## Al$_{5}$Co$_{4}$Cu (C2/m)
PBEsol results
volume: 11.6 Å³ per atom

## CdHg2SeTe2 (C2), Al substituting for Cd, 1 in 4
r2SCAN results
theoretical widest gap near the Fermi level: 0.583 eV
theoretical gap between filled and empty levels: 0.000 eV

## ordered Hf$_{0.75}$Zr$_{0.25}$S$_{2}$, Te-on-S substitution (Te$_{S}$) (next to 2 Hf and 1 Zr) in a sheet, 1 out of 24
N12-SX results
ionization potential: 6.67 eV

## CoFePt (P-6m2), (11-20) surface plane, 6.1 Å thick layer
AM05 results
remark: doubtful: it includes the strain energy of another functional's geometry
surface energy: 2.43 J/m²

## BaMgO$_{2}$ (P3$_{1}$21)
rigid-ion Morse (force field) results
bulk modulus: 69 GPa

## Ta$_{4}$W, thin film exposing the (100) face, parent-cubic {210} orientation, thickness of about 7 Å, with replacement of the outermost tantalum by niobium
HISS results
theoretical band gap: 0.00 eV

## MgS$_{5}$Se$_{3}$Zn$_{7}$ (P3m1), neutral Se vacancy (V$_{Se}$) (site 2 of 3), 48-atom supercell, referenced to the pure elements
PET-OMAD-S (machine-learned potential) results
formation energy: 3.02 eV

## Co$_{5}$Fe (Cmmm)
r2SCAN results
density of states within about 0.2 eV of the Fermi level: 0.606 states/eV per atom
spin polarisation near the Fermi level: -57.68 %
largest spin moment on one atom: 2.959 μB

## AgCu$_{2}$La$_{8}$ (C2/m), (110) surface plane, 14.8 Å thick layer
PBEsol results
theoretical band gap: 0.00 eV

## nickel cyanamide (Cmcm), P-on-N substitution (P$_{N}$), 1 out of 16
vdW-DF2 results
remark: doubtful
net spin moment of the cell: 0.045 μB

## fluorite-type platinum dialuminide
M06-SX results
density of states within about 0.4 eV of the Fermi level: 0.281 states/eV per atom

## Sr2MgZn (R3m), (11-20) surface, 7.1 Å film
r2SCAN+SOC results
remark: doubtful: it includes the strain energy of another functional's geometry
surface energy: 0.53 J/m²

## AlC$_{2}$O$_{6}$Rb (R-3)
PBEsol results
theoretical widest gap near the Fermi level: 4.687 eV
theoretical gap between filled and empty levels: 4.687 eV

## MoTa$_{8}$ (I4/mmm)
r2SCAN results
density of states within about 0.2 eV of the Fermi level: 1.156 states/eV per atom

## MoSTe$_{3}$W (Pm), neutral S vacancy (V$_{S}$) (next to 2 Mo and 1 W), 24-atom simulation cell
SG4 results
density of states within about 0.4 eV of the Fermi level: 0.399 states/eV per atom

## C$_{4}$Ta$_{2}$Ti$_{3}$ (C2/m), (001) surface plane, 13.0 Å thick layer
HSE06 results
work function: 3.77 eV

## As$_{2}$PtRb$_{4}$ (R-3m), Te-on-As substitution (Te$_{As}$), 1 out of 8
HSE06 results
density of states within about 0.4 eV of the Fermi level: 0.619 states/eV per atom

## gamma-gallium monoselenide (R3m), Mg-on-Ga substitution (Mg$_{Ga}$) (site 1 of 2), 1 out of 14
HSE06+D3(BJ) results
theoretical widest gap near the Fermi level: 1.366 eV
theoretical gap between filled and empty levels: 0.000 eV
experiment: undoped GaSe (R3m): band gap = 2.0 eV

## Al$_{2}$BaZn (R-3m)
TM results
density of states within about 0.2 eV of the Fermi level: 0.618 states/eV per atom
mean Fermi velocity: 4.719 10⁵ m/s

## PbSnS2 (C2/m), (010) surface, 8.2 Å film
HSE06 results
electron affinity: 3.15 eV

## Cr$_{3}$Rh$_{4}$ (I4/mmm)
mBEEF results
remark: doubtful: it includes the strain energy of another functional's geometry
formation energy: 0.12 eV per atom

## S$_{4}$Se$_{3}$Sn$_{6}$Te (P1)
PET-OMat-S (machine-learned potential) results
formation energy: -0.35 eV per atom

## As2OS2 (P1), neutral As interstitial, 30-atom cell
mTASK results
theoretical widest gap near the Fermi level: 1.237 eV
theoretical gap between filled and empty levels: 0.000 eV

## MnNi$_{2}$S$_{6}$ (C2/m)
LDA results
remark: doubtful: it includes the strain energy of another functional's geometry
formation energy: -0.43 eV per atom